First-principles data

According to HSE06, AgGaSe2 (Fdd2) has a calculated energy gap of 1.37 eV. In experiments on AgGaSe2 (I-42d), the band gap is 1.83 eV (polycrystal, 10 K, photoluminescence).
According to PET-OMAD-S (machine-learned potential), B2 RuGa (No. 221) (+0.75% biaxial strain in the (001) plane) has a mean atomic volume of 13.4 Å^3/atom. Experimentally, unstrained RuGa (Pm-3m) has a volume of 13.64 Å³/atom (diffraction).
At the r²SCAN+rVV10 level, MoWSi4 (No. 129) shows a density of electronic states g(E) within roughly 0.4 eV on either side of the Fermi level of 0.087 states/eV per atom.
At the vdW-DF-cx level, Zn3Al2O6 (R3m) shows a calculated smallest direct gap of 1.767 eV.
According to r²SCAN+D3(BJ), WO2 (No. 141) has a calculated density of 11.12 g cm⁻³, a mean NN distance of 1.984 angstrom, a unit-cell parameter a of 3.966 angstrom, a c of 8.193 angstrom and a shortest interatomic distance involving W of 1.984 angstrom. Measurements on WO2 (δ, P21/c) find a density of 10.82 g/cm³ (theoretical (X-ray) density).
According to vdW-DF-cx, Zr3TaC2N2 (No. 166) (+2% biaxial strain in the (0001) plane) has a density of electronic states g(E) within roughly 0.2 eV on either side of the Fermi level of 0.310 states/eV per atom.
According to PET-MAD-S 1.6 (machine-learned potential), BaSrAg2Sb2 (No. 164) (remark: without LO-TO splitting) has a maximum zone-center phonon frequency (no LO-TO splitting) of 147 cm^-1.
According to LDA, SnClI (No. 62) has an electron effective mass of 0.43 m_0.